Computed values

crystal  space group  case  experimental value  method  remark  result
hexagonal Zr$_{2}$NiAsP  P6$_{3}$/mmc, #194  (11-20) surface, 5.7 Å thick layer  -  r²SCAN+rVV10  -  DOS near E$_{F}$ (about ±0.2 eV) 0.609 states/eV per atom
monoclinic Ba$_{3}$Ag$_{4}$Sn$_{2}$  C2/m, #12  (010) surface, 4.8 Å thick layer  -  HISS  -  DOS near E$_{F}$ (about ±0.2 eV) 0.510 states/eV per atom
tetragonal Cu$_{8}$Ge  I4/mmm, #139  (100) surface, 3.8 Å thick layer  -  PBEsol  doubtful  DOS near E$_{F}$ (about ±0.2 eV) 0.380 states/eV per atom
Ta3MnRu2  P4/mmm  -  -  r²SCAN-L  -  DOS near E$_{F}$ (about ±0.2 eV) 0.833 states/eV per atom
TaNbCrRu  -  (110)-oriented slab, around 11 Å in thickness  -  r²SCAN  -  DOS near E$_{F}$ (about ±0.2 eV) 0.849 states/eV per atom
Y3Ni2Si2  Immm  -  -  PBEsol  -  DOS near E$_{F}$ (about ±0.2 eV) 0.825 states/eV per atom
tetragonal NiCuZnAl  P4mm, #99  (110) surface, 4.1 Å thick layer  -  HSE06  -  DOS near E$_{F}$ (about ±0.2 eV) 0.456 states/eV per atom
NbRuCu  I4mm  (110) surface, 11.4 Å film  -  HISS  -  DOS near E$_{F}$ (about ±0.2 eV) 0.413 states/eV per atom
CeInPd2  #194  -  ordered moment = 0.11 μB (for Ce, In NMR and NQR in the antiferromagnetic state)  PBEsol  -  DOS near E$_{F}$ (about ±0.2 eV) 2.032 states/eV per atom; spin polarization near the Fermi level 54.30 %; maximum atom-resolved spin moment 0.468 μB
hexagonal MoRu$_{4}$Co  P-6m2, #187  (11-20) surface, 5.4 Å thick layer  -  PBEsol  -  DOS near E$_{F}$ (about ±0.2 eV) 1.462 states/eV per atom; spin polarization near the Fermi level 7.61 %; maximum atom-resolved spin moment 1.656 μB
tetragonal Gd$_{2}$AgZn  P4/mmm, #123  -  -  N12  -  DOS near E$_{F}$ (about ±0.2 eV) 2.157 states/eV per atom; mean carrier speed at the Fermi energy 1.143 10⁵ m/s; spin polarization near the Fermi level -67.30 %; maximum atom-resolved spin moment 6.607 μB
tetragonal TiRuPtAl  P4mm, #99  (110) surface, 11.1 Å thick layer  -  r²SCAN  -  DOS near E$_{F}$ (about ±0.2 eV) 0.360 states/eV per atom